* LiSr2CuN2 (space group C2/m, #12): r²SCAN+rVV10 cell volume per atom 19.2 Å³ per atom
* La2ZnO2Te2 (space group P-4m2, #115), temperature: 300, grain: 20: Boltzmann equation in r²SCAN average lattice thermal conductivity at 300 K from the Boltzmann transport equation with r2SCAN 4.98 W m⁻¹ K⁻¹, minimum principal component of κph(300 K) from the BTE at the r²SCAN level 2.66 W m⁻¹ K⁻¹, ratio of largest to smallest principal lattice thermal conductivity at 300 K from the phonon Boltzmann equation at the r²SCAN level 2.31, mean fractional phonon linewidth at T = 300 K from r²SCAN Boltzmann transport calculations 1.8 %, relative coherence contribution to the lattice thermal conductivity at 300 K (BTE, r2SCAN) 2 %, phonon thermal conductivity for 20 nm grains at 300 K calculated with r2SCAN 2.3 W m⁻¹ K⁻¹
* Ba7B16O31 (space group C2): DFT (r2SCAN) cell volume per atom 13.8 Å³ per atom
* Li9Hg (space group R-3m, #166): DFT (PBEsol) crystallographic density Dx 2.36 g/cc, DOS(EF) 0.50 per eV per atom
* antifluorite dirubidium telluride (space group Fm-3m, #225): r²SCAN+rVV10 electron density-of-states effective mass 0.31 m0, lightest principal electron mass 0.32 m0, electron effective mass in the heaviest direction 0.32 m0, splitting between the lowest and next conduction bands at the conduction band minimum 2.58 eV, hole DOS mass 21.49 m0, mh* along the lightest direction 8.60 m0
* mercury(II) sulfate (space group Pmn2_1, #31): hybrid DFT (HSE06) calculated Eg 3.19 eV; vs observed: band gap 4.13 eV (298 K, UV-Vis-NIR transmittance)
* RbHClF (space group Ima2, #46): DFT (r2SCAN) (remark: without LO-TO splitting) highest phonon wavenumber at q = 0 (without LO–TO splitting) 2574 1/cm
* β-digallium triselenide (space group Cc, #9): r²SCAN+rVV10 with independent particles and r²SCAN+rVV10's gap, where absorption reaches 1 per μm photon energy at α = 1 × 10⁴ cm⁻¹ 1.85 eV
* MoCrB2 (space group I-4m2, #119): DFT (r2SCAN) CIE 1976 a,b chroma 7, lightness index L* 79, a* 0.00, yellowness (b*) 7, lowest principal plasma energy 2.14 eV, solar absorptivity of a planar surface 39 %
* ZrAu2Zn (space group Fm-3m, #225): DFT (r2SCAN) total magnetic moment per atom 0.00 μB/atom
* InTaO3 (space group R-3): r²SCAN+rVV10 crystallographic density Dx 6.77 g/cc, formation energy with respect to competing phases 95 meV atom⁻¹, cohesive energy of the solid 6.35 eV atom⁻¹
* C49 hafnium digermanide: phonons alone in r²SCAN, at 300 K electronic mean free path ℓ at T = 300 K calculated with r²SCAN 9.6 nm